Computed values

We ran PET-OMat-S (machine-learned potential) on Th3P4-type Ti<sub>3</sub>N<sub>4</sub> and found that its formation energy is -1.30 eV per atom. We ran PBEsol on HSE06 bands + spin-orbit coupling on ordered Mg<sub>0.5</sub>Zn<sub>0.5</sub>S (R3m, No. 160) (remark: doubtful) and found that its electron mobility at 300 K (mean over directions) is 316.5 cm²/(V s), its electron mobility at 300 K (in the basal plane) is 328.9 cm²/(V s), its electron mobility at 300 K (along c) is 291.6 cm²/(V s), its electron mobility at 300 K (in the strained plane, on average) is 328.9 cm²/(V s), its electron mobility at 300 K (normal to the strained plane) is 291.6 cm²/(V s) and its hole mobility at 300 K (mean over directions) is 20.92 cm²/(V s). We ran PBEsol on BeCd<sub>2</sub>Te<sub>3</sub> (Cc, No. 9) (remark: without LO-TO splitting) and found that its highest zone-center phonon is 442 cm⁻¹. We ran r2SCAN+D3(BJ)-ATM on Lu2HfO5 (C2/c) and found that its mean electronic relative permittivity is 3.982 and its long-wavelength refractive index (mean over directions) is 1.996. We ran PBEsol on Li2BeSi (F-43m) (remark: doubtful) and found that its mean electronic relative permittivity is 18.45 and its long-wavelength refractive index (mean over directions) is 4.295. We ran HSE06 on Heusler ScCu<sub>2</sub>In (Fm-3m, No. 225) (ε<sub>biax</sub> = -1% in the (001) plane) and found that its volume is 16.3 Å³ per atom. Experiment gives unstrained ScCu2In (Fm-3m) a volume of 16.09 Å³/atom (diffraction). When B3 BeS (+2% [001] uniaxial strain, lateral dimensions fixed) is calculated with PET-OMat-S (machine-learned potential) (remark: without LO-TO splitting), the highest zone-center phonon is 541 cm⁻¹. We ran r2SCAN+rVV10 on Y<sub>2</sub>Cu<sub>2</sub>Ga (Cmmm, No. 65) and found that its density of states within about 0.2 eV of the Fermi level is 0.598 states/eV per atom. We ran PET-OMAD-S (machine-learned potential) on GaGeSb (R-3m, No. 166) and found that its volume is 26.8 Å³ per atom. When Sr<sub>3</sub>AsBi (Pmmn, No. 59) is calculated with LDA, the formation energy is -1.08 eV per atom. We ran SCAN on Mg<sub>2</sub>PH (R-3m, No. 166) and found that its electron effective mass is 0.42 electron masses. When MnFeB2 (Amm2) (+3% biaxial strain in the (001) plane) is calculated with AM05, the magnetic moment is 0.77 μB per atom. Experiment gives unstrained MnFeB2 (alloy, Pnma) a saturation moment per atom of 0.6816 μB (magnetometry). When B4Se4Cl3F (Amm2) is calculated with HSE06+D3, the theoretical band gap is 2.93 eV. We ran MACE-MPA-0 (machine-learned potential) on Ag2GeCdCl6 (R3) and found that its formation energy is -0.84 eV per atom. When alpha-AgGaO<sub>2</sub> (uniaxially strained by +1% along [11-20]) is calculated with r2SCAN, the theoretical smallest direct gap is 2.302 eV. Experiment gives unstrained AgGaO2 (β, cristobalite structure, Pna21) a band gap of 2.18 eV. When Sc4HfAg (P4/mmm) is calculated with PET-OMat-S (machine-learned potential), the formation energy is -0.04 eV per atom. When Ni<sub>2</sub>CuAuSn<sub>8</sub> (I4/mmm, No. 139) is calculated with HSE06, the density of states within about 0.4 eV of the Fermi level is 0.348 states/eV per atom and the highest zone-centre vibration of the computed cell is 169.4 cm⁻¹. When ZnSe (P4<sub>2</sub>/mnm, No. 136) is calculated with WC, the volume is 23.5 Å³ per atom. In the lab, ZnSe (F-43m) shows a volume of 22.76 Å³/atom (diffraction). We ran HSE06 on Na<sub>3</sub>TaO<sub>4</sub> (C2/m, No. 12) and found that its theoretical band gap is 3.98 eV. When MgScGe<sub>2</sub> (P4/mmm, No. 123) is calculated with AM05, the formation energy is -0.48 eV per atom. We ran r2SCAN on CrB (Cmcm) and found that its lowest optical phonon at the zone centre (negative if imaginary) is 288.8 cm⁻¹. We ran vdW-DF-C09 on B<sub>6</sub>Si (R-3m, No. 166) and found that its volume is 9.4 Å³ per atom. In the lab, B6Si (Pm-3m) shows a volume of 10.06 Å³/atom (diffraction). When GaBP2 (P3m1) is calculated with HSE12s, the theoretical band gap is 0.79 eV. When FeB-type HfSi (Pnma) (+1.5% biaxial strain in the (100) plane) is calculated with r2SCAN, the theoretical band gap is 0.00 eV. We ran Hartree-Fock on zinc-blende BP (F-43m) (-2% biaxial strain in the (110) plane) and found that its theoretical band gap is 7.60 eV. When unstrained BP (adamantine, F-43m) is measured, the band gap is 2.0 eV (300 K). We ran HISS on SrMgAl<sub>4</sub> (P6/mmm, No. 191) (uniaxially strained by -1% along [11-20]) and found that its density of states within about 0.2 eV of the Fermi level is 0.378 states/eV per atom. We ran HSE06 on Zr<sub>2</sub>Si (I4/mcm, No. 140) (ε<sub>biax</sub> = -0.8% in the (001) plane) and found that its theoretical band gap is 0.00 eV. As measured, unstrained Zr2Si (tetragonal, I4/mcm) has a band gap of 0 eV (metallic, no gap). We ran LDA on TaAu<sub>2</sub> (P6/mmm, No. 191) and found that its density of states within about 0.4 eV of the Fermi level is 0.305 states/eV per atom and its highest zone-centre vibration of the computed cell is 200.9 cm⁻¹. We ran r2SCANh on CaCdZn<sub>2</sub>S<sub>4</sub> (Amm2, No. 38) (uniaxially strained by -1.5% along [100]) and found that its theoretical smallest direct gap is 2.757 eV. We ran HSE06 on CrGeN<sub>2</sub> (P6<sub>3</sub>/mmc, No. 194) and found that its formation energy is 0.40 eV per atom. We ran HSE06 on SiSH<sub>2</sub> (Cm, No. 8) and found that its theoretical smallest direct gap is 3.239 eV. When Ba1 Cd1 P2 Sr1 (Cmc2_1) (in the unit cell of BaSrZnP2) is calculated with r2SCAN (remark: without LO-TO splitting), the highest zone-center phonon is 283 cm⁻¹.